Calculated properties

## Sc2YN3 [C2/c, #15]
DFT (PBEsol) results
cell volume per atom: 12.2 Å³/atom

## iron monoantimonide [P6_3/mmc, #194], collinear AFM, moments changing sign from one (0001) plane to the next
DFT (PBE) results
cell volume per atom: 17.1 Å³/atom

## indium antimonide
SCAN results
cell volume per atom: 34.8 Å³/atom
measured: volume = 33.98 Å³/atom (diffraction)

## ScTaO4 [I41md]
DFT (PBE) results
cell volume per atom: 12.2 Å³/atom

## ZrTi2PbS6 [P4/mmm, #123]
DFT (PBE) results
cell volume per atom: 20.3 Å³/atom

## Al2GaN3 [Cm, #8], (010) in-plane biaxial strain of +1.5%
PET-OMAD-S (machine-learned potential) results
cell volume per atom: 11.0 Å³/atom

## monoclinic zirconia, (001) in-plane biaxial strain of +1.5%
rigid-ion Morse (force field) results
cell volume per atom: 12.0 Å³/atom
measured: unstrained ZrO2 (P21/c): volume = 11.74 Å³/atom (diffraction)

## RuGdC4 [Pbam, #55]
PBE+U results
cell volume per atom: 10.9 Å³/atom

## GeSn8C [Imm2, #44]
MACE-MPA-0 (machine-learned potential) results
cell volume per atom: 29.4 Å³/atom

## Mn2ZnAl [P4/mmm]
DFT (PBEsol) results
cell volume per atom: 12.7 Å³/atom

## ordered Ga0.25Al0.75N [P-4m2, #115], P = 15 GPa
MACE-MPA-0+D3(BJ) (machine-learned potential) results
cell volume per atom: 10.0 Å³/atom

## Re2N3F3 [C2, #5]
PET-MAD-S 1.6 (machine-learned potential) results
cell volume per atom: 12.7 Å³/atom